DFT (r2SCAN) predicts that In2GaAl3Sb6 (P3m1) has an enthalpy of formation of -0.23 eV/atom.
HSE12 gives Hf₂AlC (R3m) a computed band gap of 0.00 eV.
SevenNet-0 (machine-learned potential) gives Ba₂Pd₂SiGe₅ (Amm2) (+1.2% shear, axes [010] and [100]) an energy relative to the unstrained structure of 0.124 meV per atom and a shear stress of 0.147 GPa.
DFT (r2SCAN) gives Sn₄SSe₂Te (P2/m) (at the lattice parameters of Pb₄SSe₂Te) (remark: without LO-TO splitting) a highest Γ-point phonon frequency of 140 cm^-1.
DFT (r2SCAN) predicts that plumbous oxide (PbO) (P6₃/mmc) has a ρ_calc of 10.63 g/cc, an average nearest-neighbor distance of 2.596 Å, a length of lattice vector a of 3.577 Å, a lattice parameter c of 6.294 Å and a mean Pb-site bond distance (CN = 6) of 2.596 Å. Measurements on PbO (red, P4/nmm) find a density of 9.36 g/cm³ (298 K).
hybrid DFT (HSE06) gives WNi₂Al₃ (P4/mmm) a computed band gap of 0.00 eV.
DFT (r2SCAN) gives AgAsO₃ (C2/m) a volume of 12.2 Å³/atom. In the lab, AgAsO3 (Pca21) shows a volume of 13.57 Å³/atom (diffraction).
DFT (r2SCAN) predicts that V2Zn5Fe (C222) has a ρ_calc of 7.495 g/cc, a b of 5.994 Å and a lattice parameter c of 5.979 Å.
rSCAN gives MgSnTe2 (R-3m) (at 1.5 GPa) a computed band gap of 0.00 eV.
DFT (r2SCAN) predicts that TiNb₃ (P4/mmm) has a Debye temperature (elastic) of 269.2 K. When Ti0.25Nb0.75 (alloy, Im-3m) is measured, the Debye temperature is 265 K (calorimetric, low-temperature specific heat).
evGW0@r2SCAN predicts that bismuth tungsten oxide (Bi₂WO₆) (Aea2) (uniaxial strain ε = -2.25% along [010]) has a computed smallest direct gap of 3.686 eV.
evGW0@PBEsol gives delafossite AgAlO2 (R-3m) a computed smallest direct gap of 3.707 eV.